Computed values

[r2SCAN+rVV10] rutile TiO2 (P42/mnm), (110) surface: semilocal IP = 7.56 eV, semilocal EA = 5.34 eV; vs expt.: ionisation energy 8 eV ((110) face); TiO2 (rutile, P42/mnm): electron affinity 4 eV
[r2SCAN+rVV10] alpha-ZrNCl (Pmmn), (001) surface: semilocal IP = 6.78 eV, semilocal EA = 4.55 eV
[r2SCAN+rVV10] Zn4Te3Se (P-43m), (110) surface: semilocal IP = 5.47 eV, semilocal EA = 3.90 eV
[r2SCAN+rVV10] TlAsF₈(001) slab (P1, triclinic): semilocal IP = 11.16 eV, semilocal EA = 8.50 eV
[r2SCAN+rVV10] TaUO₅F(100) slab (P-1, triclinic): semilocal IP = 9.13 eV, semilocal EA = 6.84 eV
[r2SCAN+rVV10] tetragonal rutile stannic oxide(110) slab: semilocal IP = 8.28 eV, semilocal EA = 6.47 eV; vs expt.: SnO2 (P42/mnm): ionisation energy 8.6 eV, electron affinity 4.8 eV
[r2SCAN+rVV10] yttrium oxide fluoride(0001) slab (P-3m1, trigonal): semilocal IP = 6.79 eV, semilocal EA = 1.37 eV
[r2SCAN+rVV10] lithium bismuthate(001) slab (C2/m, monoclinic): semilocal IP = 7.16 eV, semilocal EA = 5.72 eV
[r2SCAN+rVV10] TaCu₃Te₂Se₂(010) slab (Cmm2, orthorhombic): semilocal IP = 4.57 eV, semilocal EA = 3.24 eV
[r2SCAN+rVV10] mercury gallium sulfide(001) slab (I-42m, tetragonal): semilocal IP = 5.76 eV, semilocal EA = 3.83 eV
[r2SCAN+rVV10] Tl₃SbO₃(0001) slab (P-3, trigonal): semilocal IP = 4.03 eV, semilocal EA = 2.89 eV
[r2SCAN+rVV10] tetrarooseveltite (bismuth(III) arsenate), (001) facet: semilocal IP = 7.76 eV, semilocal EA = 4.21 eV